Calculated properties

PET-OMat-S (machine-learned potential) predicts that PbGeCSi (R3m, no. 160) has a volume of 20.5 Å³/atom.
PBEsol gives a slab model of the (0001) surface of Co2Fe (about 12 Å thick ({111} on the underlying cubic axes), with Ir for the outermost Co) a vacuum work function of 5.31 eV.
PBEsol gives the Ga_Sb⁰ defect in ordered In0.5Ga0.5As0.5Sb0.5 (P3m1, no. 156) (36-atom cell) an average outward displacement of the defect's nearest neighbors of -0.152 angstrom and a largest host-atom relaxation distance of 0.185 angstrom.
MACE-MPA-0+D3(BJ) (machine-learned potential) gives Sn3Se2S4 (P-1, no. 2) a heat of formation of -0.51 eV/atom.
PBE predicts that a (110)-oriented surface of HInO2 (Pmn21, no. 31) (13.6 Å film) has an EA of 5.17 eV.
r2SCAN predicts that the (0001) surface of Sc3Al (P63/mmc) (9.9 Å film) has a ⟨dNN⟩ of 3.020 angstrom, a film thickness measured between the outermost atomic centers of 7.645 angstrom and a shortest nearest-neighbor distance of 2.961 angstrom.
PBE+rVV10L predicts that a (11-20)-oriented surface of trigonal Ti2C (R-3m, no. 166) (7.6 Å film) has a vacuum work function of 3.23 eV.
r2SCAN gives α-NaS (P-62m, no. 189) a computed width of the largest electronic gap close to EF of 1.204 eV and a computed occupied-unoccupied gap of 1.204 eV.
PBE predicts that ordered Hf1.5Zr0.5Au3In3 (I-42m, no. 121) has a volume of 20.4 Å³/atom.
AM05 gives a (100)-oriented surface of ScLa3 (Imm2, no. 44) (5.4 Å film) (remark: doubtful: it includes the strain energy of another functional's geometry) a surface formation energy of 1.04 J m-2.
PBE gives GaMn2Si (Pmn21, no. 31) (remark: doubtful) a net magnetization of 1.06 μB/atom.
PBE gives a (10-10)-oriented surface of Sc2YN3 (P-3m1, no. 164) (11.3 Å film) a vacuum work function of 3.60 eV.
PBEsol gives the Se_P defect (site 1 of 3) in Ga2In4P3As3 (P3m1, no. 156) (16.7% Se) an a of 4.175 angstrom, a c-axis lattice parameter of 20.30 angstrom, an average distance from the dopant site to its 4 nearest neighbors of 2.580 angstrom and an atomic volume change ΔΩ/Ω0 of 2.293 %.
PBE predicts that ScRu (R-3m) has a N(E) within ~0.4 eV of EF of 0.888 states/eV per atom, an orientationally averaged unscreened plasma frequency of 7.340 eV, a bare in-plane plasma frequency ωp,ab of 7.332 eV, a c-axis Drude plasma frequency of 7.357 eV, a bulk resistivity × MFP, directional mean of 6.313 10⁻¹⁶ Ω m² and a ρλ perpendicular to the c-axis of 6.333 10⁻¹⁶ Ω m².
mBJ gives a neutral O interstitial in CsH2PO4 (P21/m) (32-atom cell) a net spin magnetic moment per cell of 2 μ_B.
r2SCAN predicts that the V_Ti⁰ defect (site 3 of 3) in Ti5Nb3Si8 (Cmmm, no. 65) (32-atom cell) has an average outward displacement of the defect's nearest neighbors of -0.086 angstrom and a largest host-atom relaxation distance of 0.188 angstrom.
MACE-MPA-0 (machine-learned potential) predicts that AlAu (P21/m, no. 11) (remark: doubtful) has a heat of formation of -0.40 eV/atom. In experiments on AlAu (phase not stated), the formation enthalpy is -18.5 kcal/mol (298 K).
r2SCAN gives the V_Ti⁰ defect (site 1 of 3) in IrTi3Si4 (Pm, no. 6) (32-atom cell) a N(E) within ~0.4 eV of EF of 0.500 states/eV per atom.
optB88-vdW gives a 2D form of ordered PtS0.5Se1.5 (Pm, no. 6) (1 layer) (remark: doubtful) an EA of 4.35 eV.
PBEsol gives Mn2BaP2 (I4/mmm, no. 139) an a of 3.751 angstrom, a c-axis lattice parameter of 12.61 angstrom, a calculated density of 5.788 g/cm3, a ⟨dNN⟩ of 2.451 angstrom and a shortest nearest-neighbor distance of 2.245 angstrom.
r2SCAN predicts that the (001) surface of TiO2(B) (C2/m) (12.5 Å film) has an EA of 4.27 eV. Experiment gives TiO2 (phase not stated) an electron affinity of 4 eV.
PBE gives a (010)-oriented surface of ordered ZnS0.4Se0.2Te0.4 (Imm2, no. 44) (8.2 Å film) a ⟨dNN⟩ of 2.434 angstrom, a film thickness measured between the outermost atomic centers of 7.076 angstrom and a shortest nearest-neighbor distance of 2.295 angstrom.
PET-OMat-S (machine-learned potential) gives CuNiCo (Imm2, no. 44) a heat of formation of 0.09 eV/atom.
r2SCAN predicts that a neutral Ca-on-La antisite in CaLaCd2 (Fm-3m) (32-atom cell) has an average outward displacement of the defect's nearest neighbors of -0.016 angstrom and a largest host-atom relaxation distance of 0.029 angstrom.
PET-OMat-S (machine-learned potential) gives AgCo (P-6m2, no. 187) an elastic stiffness constant C44 of 32.19 GPa, a Poisson's ratio (Hill) of 0.345, a longitudinal wave speed cL in a polycrystal of 4.378 km/s, a polycrystalline shear wave velocity of 2.131 km/s and an elastic-constant Debye temperature TD of 291.9 K.
RPBE+SOC predicts that a (010)-oriented surface of GaV3 (Cmmm, no. 65) (8.3 Å film) has a vacuum work function of 4.35 eV.
PBE gives a (010)-oriented surface of NaNO2 (Imm2, no. 44) (13.6 Å film) (remark: doubtful: it includes the strain energy of another functional's geometry) a surface formation energy of 0.32 J m-2.
LDA+SOC gives a sheet of WSSe (P-3m1) (1 layer) a computed smallest valence-to-conduction band gap at the same k-point of 1.496 eV. As measured, WSSe (alloy, P63/mmc) has an optical gap of 1.77 eV (1 layer, micro-photoluminescence peak).
SCAN gives a 2D form of ordered GaTe0.5S0.5 (R3m, no. 160) (1 layer) (remark: doubtful) an ionization potential (IP) of 5.69 eV.
PBEsol predicts that the (010) surface of Pt2GeSi (Pmc21) (12.1 Å film) has a vacuum work function of 4.74 eV.
PBEsol predicts that SnSrS3 (Pnma, no. 62) has an a of 8.115 angstrom, a lattice constant b of 3.868 angstrom and a c-axis lattice parameter of 14.11 angstrom.
PET-OMAD-S (machine-learned potential) predicts that a (100)-oriented surface of B2Te5 (I4/m, no. 87) (12.0 Å film) has a surface formation energy of 0.23 J m-2.